| Crystal | Symmetry | System | Theory | Remark | Calculated E_g [eV] | experimental value |
|---|---|---|---|---|---|---|
| barium zincate (BaZnO2) | Pna2_1, no. 33 | (1 0 0) face, film thickness 9.5 Å | GAM | - | 1.55 | - |
| Ir4CuGa3(1 0 0) slab | I4/mmm, no. 139 | film thickness 4.2 Å | HSE06 | - | 0.00 | - |
| Ta3V2C5(1 0 0) slab | C2/m, no. 12 | film thickness 13.3 Å | HSE06 | - | 0.00 | - |
| Pd5Cu4 | I4/mmm | (110) surface, 22.7 Å film | HSE06 | - | 0.00 | - |
| Sc2FeAl4Ge2 | I4/mmm, no. 139 | - | r2SCAN+rVV10 | - | 0.00 | - |
| chromium gallium carbide (Cr2GaC) | R-3m, no. 166 | (11-20) face, film thickness 4.3 Å | PBEsol+DMFT | - | 0.00 | bulk Cr2GaC (Cr2AlC type, P63/mmc): band gap = 0 eV (a metal, no gap) |
| ZrNiCuAl | F-43m, no. 216 | - | HSE12s | - | 0.00 | - |
| MgB2F8 | C2/m, no. 12 | 2D sheet, 1-layer | HSE06+D3 | - | 10.59 | - |
| Ta2Cr2O11 | R-3m, no. 166 | 2D sheet, 2 monolayers | rVV10 | - | 1.84 | - |
| CoPt2Cu | - | (110)-oriented film, thickness: approx. 8 Å | vdW-DF2 | - | 0.00 | - |
| Ti3Nb2Al2(10-11) slab | R-3m, no. 166 | film thickness 7.6 Å | SCAN+rVV10 | - | 0.00 | - |
| Mn3P(0 0 1) slab | Cmcm, no. 63 | film thickness 5.2 Å | HSE06 | not the ground state | 0.00 | bulk Mn3P (I-4): band gap = 0 eV (a metal, no gap) |
| MgCd2Se3(1 0 0) slab | C2/m, no. 12 | film thickness 11.8 Å | HISS+SOC | - | 1.85 | - |
| TaP | I41md | (100) surface, 9.9 Å film | HSE06 | - | 0.00 | bulk TaP (I41md): band gap = 0 eV (metallic, no gap) |
| Au3Ag2In | P-6m2 | (11-20) surface, 8.9 Å film | HSE12s | - | 0.00 | - |
| HT-TiPtGe | Pnma | (010) surface, 7.7 Å film | HSE06 | - | 0.00 | - |